Simulation summary

hexagonal Mg4Ga2O7 in P63/mmc
functional: HSE06@PBE
theoretical band gap E_g: 4.10 eV

tetragonal Hf2Zn in I4/mmm
functional: DFT-LDA
theoretical band gap E_g: 0.00 eV

monoclinic NiAuAg6In4 in Cm, under biaxial strain of +1% in the (010) plane
functional: DFT (PBEsol)
theoretical band gap E_g: 0.00 eV

monoclinic zirconium trisulfide in P21/m, keeping the ZrSe3 lattice
functional: DFT-LDA
theoretical band gap E_g: 1.14 eV
experiment: unstrained ZrS3 (ZrSe3 type, P21/m): optical gap 2.2 eV (optical absorption)

rhombohedral HgAlO2 in R-3m, under 8 GPa pressure
functional: rVV10
theoretical band gap E_g: 0.00 eV

tetragonal TiWAgCu in P4mm
functional: DFT-LDA
theoretical band gap E_g: 0.00 eV

orthorhombic ordered Sn0.5Ge0.5O2 in Cmmm, uniaxial [010] strain of +1.5%
functional: GW (G0W0 from PBE)
theoretical band gap E_g: 1.90 eV

rock-salt lead telluride, under 0.5 GPa pressure
functional: r2SCAN meta-GGA
theoretical band gap E_g: 1.01 eV
experiment: PbTe (rock salt, Fm-3m) at ambient pressure: band gap 0.19 eV (4 K, earlier experiment)

hexagonal BaSr2Cl6 in P-6
functional: BLYP
theoretical band gap E_g: 4.75 eV

orthorhombic ordered W0.25Mo0.75Se2 in Pmm2
functional: DFT-LDA
theoretical band gap E_g: 0.83 eV

CsLuSn2O6 in Amm2, at 1.5 GPa
functional: HSE06@PBE
theoretical band gap E_g: 2.74 eV

GeBi2Se4, nanosheet
functional: r2SCAN meta-GGA
theoretical band gap E_g: 0.19 eV